Compound & Space group & Case & Theory & Remark & Result & experiment \\
\hline
CsCl-type SrTe & - & - & AFQMC & - & bulk modulus B 41 GPa & SrTe (Fm-3m): bulk modulus 40 GPa \\
Rb2K2HgP2 & R-3m & - & DFT (PBEsol) & - & heat of formation -0.36 eV/atom & - \\
tetragonal ScNb2Ru3 & P4/mmm, tetragonal & in the YNb2Ru3 lattice & OFR2 & - & density of states within about 0.2 eV of the Fermi energy 0.850 states/eV per atom & - \\
Rh2AgGa3 & P4/mmm & - & SevenNet-l3i5 (machine-learned potential) & doubtful: it relaxed to a cell whose proportions differ from the given one's by over 8% & heat of formation -0.46 eV/atom & - \\
trigonal HfTaNbC3 & P3m1, trigonal & +2.4% equibiaxial strain in (11-20) & DFT (PBEsol) & - & electrical resistivity at 300 K 24.3 μΩ-cm & - \\
tetragonal Mg3Si2 & P4/mbm, tetragonal & - & DFT (PBEsol) & - & bulk modulus B 62 GPa & - \\
SrRh2B2 & Fddd & - & HSE06 hybrid DFT & doubtful: it includes the strain energy of another functional's geometry & heat of formation -0.69 eV/atom & - \\
tetragonal LaCu2BiO2Se2 & P4mm, tetragonal & - & AM05 & doubtful: the gap is so narrow that the bands may be inverted & hole eff. mass (directional harmonic avg.) 0.974 m_0 & - \\
monoclinic ordered CsAcSe0.5S1.5 & Pm, monoclinic & uniaxial [100] strain of +1.6%, laterally clamped & DFT (PBEsol) & - & lowest optical-branch frequency at the BZ center (negative for an imaginary mode) 40.11 cm⁻¹; relative permittivity ε_r (electronic contribution, averaged over directions) 4.721; static refractive index n(0) averaged over directions 2.173 & - \\
hexagonal SrSiTeO6 & P-6c2, hexagonal & in the BaSiTeO6 lattice & r2SCAN meta-GGA & - & static k value 10.3 & - \\
trigonal Hf2PtS3Se3 & P3m1, trigonal & - & r²SCAN+rVV10 & without LO-TO splitting & highest Γ-point phonon frequency 330 cm⁻¹ & - \\
white tin (Sn) & - & uniaxial [100] strain of -3.6% & HSE12s & without LO-TO splitting & highest Γ-point phonon frequency 132 cm⁻¹ & unstrained Sn (beta-Sn, body-centred tetragonal, I41/amd): highest zone-centre phonon 125.1 cm⁻¹ (300 K, Raman scattering) \\
IrRhAl2 & Fm-3m & - & DFT (PBEsol) & - & electrical resistivity at 300 K 5.2 μΩ-cm & - \\
orthorhombic ZnPt2In & Pmm2, orthorhombic & - & r2SCAN meta-GGA & - & lowest optical-branch frequency at the BZ center (negative for an imaginary mode) 42.89 cm⁻¹ & - \\
Pb5SSe3Te & I4mm & -0.75% uniaxial strain along [001] & r2SCAN meta-GGA & - & E_strain 0.284 meV per atom; uniaxial stress σ (positive in tension) -0.411 GPa & - \\
tetragonal ordered Rb0.5Li0.5Cl & P4/nmm, tetragonal & uniaxial [001] strain of +1.6% & r2SCAN meta-GGA & - & calculated minimum direct band gap 5.868 eV & - \\
tetragonal MgAg2SiS4 & I-42m, tetragonal & - & DFT-LDA & - & conduction-band effective mass 0.22 m_0 & - \\
CuPt-ordered In0.5Al0.5P & R3m, rhombohedral & uniaxial [0001] strain of +1% & r2SCAN meta-GGA & - & volume per atom 23.1 Å³/atom & - \\
monoclinic Cu2CdSiS3Se & Cm, monoclinic & - & DFT (PBEsol) & - & lowest optical-branch frequency at the BZ center (negative for an imaginary mode) 53.76 cm⁻¹ & - \\
monoclinic ordered SnPtS3.5Te0.5 & Cm, monoclinic & - & PET-MAD-S 1.6 (machine-learned potential) & without LO-TO splitting & highest Γ-point phonon frequency 327 cm⁻¹ & - \\
CsAuCdSe2 & Cmme & - & DFT (PBEsol) & - & volume per atom 29.9 Å³/atom & - \\
tetragonal ordered AlP0.75As0.25 & P-4m2, tetragonal & uniaxial [100] strain of +0.8% & OFR2 & - & calculated minimum direct band gap 1.548 eV & - \\
rhombohedral Pb6CdSTe6 & R3m, rhombohedral & +1.5% (0001) biaxial strain, out-of-plane dimension fixed & HSE06 hybrid DFT & - & calculated minimum direct band gap 1.073 eV; E_strain 4.447 meV per atom; average in-plane stress (σ_xx + σ_yy)/2 (tensile > 0) 1.429 GPa & - \\
rhombohedral ZrPdSi2 & R-3m, rhombohedral & - & DFT (PBEsol) & - & volume per atom 15.9 Å³/atom & - \\